DFT results

Q: What does DFT (PBEsol) give for tetragonal Co4Ga3Ge (P4/mmm, No. 123) (uniaxial [110] strain of +1%) (remark: without LO-TO splitting)?
A: The highest optical phonon frequency at Γ is 246 cm-1.

Q: What does rVV10 give for monoclinic Mo3S2SeTe3 (Cm, No. 8) (at 4 GPa) (remark: without LO-TO splitting)?
A: The highest optical phonon frequency at Γ is 390 cm-1.

Q: What does r2SCAN meta-GGA give for BeZnTe2 (Pmn21) (+2.4% uniaxial strain along [001], other dimensions held) (remark: without LO-TO splitting)?
A: The highest optical phonon frequency at Γ is 466 cm-1.

Q: What does r2SCAN meta-GGA give for zinc-blende CdS (F-43m) (-1% biaxial strain in the (110) plane) (remark: without LO-TO splitting)?
A: The highest optical phonon frequency at Γ is 235 cm-1.
Experimentally, CdS (F-43m) has a highest zone-centre phonon of 246 cm⁻¹ (film, 4.1 nm, 100 K, in situ resonant Raman).

Task: estimate the r2SCAN meta-GGA result for BaSiO3 (R-3m) (remark: without LO-TO splitting).
Answer: highest optical phonon frequency at Γ 802 cm-1

Q: What does DFT (PBEsol) give for TiHf2Nb3C3 (R3) (remark: without LO-TO splitting)?
A: The highest optical phonon frequency at Γ is 626 cm-1.

Q: What does rVV10 give for W3MoSe8 (P-6m2) (remark: without LO-TO splitting)?
A: The highest optical phonon frequency at Γ is 330 cm-1.

Task: estimate the MACE-MPA-0 (machine-learned potential) result for TlGaAlP3 (P3m1) (remark: without LO-TO splitting).
Answer: highest optical phonon frequency at Γ 423 cm-1

Task: estimate the DFT (PBEsol) result for InAgSSe (R-3m) (on the lattice of YAgSSe) (remark: without LO-TO splitting).
Answer: highest optical phonon frequency at Γ 230 cm-1

Q: What does r2SCAN meta-GGA give for BaSrPt2Ga2Sn4 (Amm2) (remark: without LO-TO splitting)?
A: The highest optical phonon frequency at Γ is 203 cm-1.

Task: estimate the r2SCAN+D3(BJ) result for ZrVS4 (Cm) (remark: without LO-TO splitting).
Answer: highest optical phonon frequency at Γ 390 cm-1

Q: What does SevenNet-l3i5 (machine-learned potential) give for tetragonal TaCoGe (P4/nmm, No. 129) (uniaxial [001] strain of +0.75%) (remark: without LO-TO splitting)?
A: The highest optical phonon frequency at Γ is 283 cm-1.

Task: estimate the MACE-MPA-0 (machine-learned potential) result for monoclinic Au2Al2SeS3 (C2, No. 5) (in the Ag2Al2SeS3 lattice) (remark: without LO-TO splitting).
Answer: highest optical phonon frequency at Γ 381 cm-1

Task: estimate the PET-OMat-S (machine-learned potential) result for rhombohedral Ru2CoAl4 (R-3m, No. 166) (uniaxial [11-20] strain of +2%) (remark: without LO-TO splitting).
Answer: highest optical phonon frequency at Γ 343 cm-1

Task: estimate the DFT (PBEsol) result for trigonal Cd6SeTe5 (P3m1, No. 156) (remark: without LO-TO splitting).
Answer: highest optical phonon frequency at Γ 183 cm-1

Task: estimate the DFT (PBEsol) result for Lu2PtAl (Amm2) (remark: without LO-TO splitting).
Answer: highest optical phonon frequency at Γ 301 cm-1